r²SCAN+rVV10 predicts that FeIr2Rh (space group #139) has an atomic volume of 14 Å^3/atom. DFT (PBEsol) predicts that Mn2Ga5 (space group #127) has a net magnetic moment μ of 0.6 Bohr magnetons per atom. When it is measured, the saturation moment per atom is 0.3871 μB (magnetisation measurement). OFR2 gives a neutral Ta-site vacancy (V_Ta) in ScTaRuIr (space group #216) (32-atom cell, from the pure elements) an E_form of 0.9 eV. PET-OMat-S (machine-learned potential) gives a Sc substitutional on Pt (Sc_Pt) (site 2 of 2) in TiAl3-type VPt3 (1 in 27) an energy of substitution of -1.2 eV. PET-OMat-S (machine-learned potential) predicts that TaNb2Mo3Co15Pt3 (space group #1) has a Hill shear modulus of 117.8 GPa, an E_Hill of 301.4 GPa, a highest Γ-point phonon frequency of the simulation cell of 279.2 cm⁻¹, a ΔH_mix relative to TaMoCo5Pt (P1) and NbMoCo5Pt (P1) of 0.082 meV atom⁻¹, a Poisson's ratio (Hill) of 0.279 and a speed of sound (longitudinal, polycrystalline) of 5.717 km/s. WC predicts that Au3Ag2Sn3 (space group #193) (remark: doubtful: it includes the strain energy of another functional's geometry) has a ΔEf of -0.1 eV atom⁻¹. DD-r²SCANH predicts that NaLaTi2O6 (space group #146) has a calculated max. energy gap near EF of 4.214 eV and a calculated highest occupied to lowest unoccupied eigenvalue gap of 4.214 eV. DFT (PBEsol) gives Bi2InFeO6 (space group #146) a highest spin moment of any atom of 3.920 μB. HSE12 predicts that the (101) surface of FeBi2 (space group I4/mcm) (4.4 Å film) has a net magnetic moment μ of 1.1 Bohr magnetons per atom. DFT (r2SCAN) gives Rh2Co3 (10-11) (space group #166) (11.2 Å film) a ⟨dNN⟩ of 2.469 angstrom, a slab thickness d between the centres of the outermost atoms of 10.74 angstrom and a smallest interatomic separation of 2.353 angstrom. hybrid DFT (HSE06) predicts that Pt substituting for Be in orthorhombic BeSiN2 (space group Pna21) (1 in 8) has an energy of substitution of 7.6 eV. MACE-MPA-0 (machine-learned potential) predicts that RbPtO6I (space group #149) has a frequency of the lowest Γ-point optical mode (negative values denote imaginary frequencies) of 59.73 cm⁻¹. hybrid DFT (HSE06) predicts that P substituting for O (3-fold site) in Ca4Al6O13 (space group I-43m) (1 in 26) has a calculated max. energy gap near EF of 2.518 eV, a calculated highest occupied to lowest unoccupied eigenvalue gap of 2.518 eV, a net spin magnetisation per cell of 1 μB and a highest spin moment of any atom of 0.452 μB. hybrid DFT (HSE06) gives Ni2V2O7 (space group #12) a calculated max. energy gap near EF of 3.232 eV, a calculated highest occupied to lowest unoccupied eigenvalue gap of 3.232 eV and a highest spin moment of any atom of 1.757 μB. HSE12+SOC predicts that ordered In0.5Ga0.5As0.5Sb0.5 (110) (space group #17) (4.3 Å film) (remark: doubtful: it includes the strain energy of another functional's geometry) has a γ_surf of 0.4 J/m². SevenNet-0 (machine-learned potential) gives YbPtGe (001) (space group #62) (11.2 Å film) a γ_surf of 1.0 J/m².